Calculated properties

[r²SCAN+rVV10] Ca2SnS4 in P-4: bulk modulus = 38 GPa
[r²SCAN+rVV10] ScGeIF5 in Cm: bulk modulus = 25 GPa
[r2SCAN meta-GGA] CrB2 in R-3m: bulk modulus = 280 GPa; vs expt.: CrB2 (P6/mmm): bulk modulus 230 GPa (powder, high-pressure X-ray diffraction)
[r2SCAN meta-GGA] PaFe2 in P6_3/mmc: bulk modulus = 116 GPa
[r2SCAN meta-GGA] AlNb4O10 in P4_2/mnm: bulk modulus = 245 GPa
[r2SCAN meta-GGA] YV4S8 in P6_3/mmc: bulk modulus = 69 GPa
[r2SCAN meta-GGA] NaTcO(AsO4) in Pnma: bulk modulus = 118 GPa
[r²SCAN+rVV10] B6S in Pbcm: bulk modulus = 155 GPa
[r2SCAN meta-GGA] FrRaHgSb in F-43m: bulk modulus = 20 GPa
[r²SCAN+U] Mn2Ga2O5 in P6_3/mmc: bulk modulus = 164 GPa
[r2SCAN meta-GGA] Co2PdPtGe2 in P4mm: bulk modulus = 173 GPa
[r2SCAN meta-GGA] ScRh3Al in C2/m: bulk modulus = 190 GPa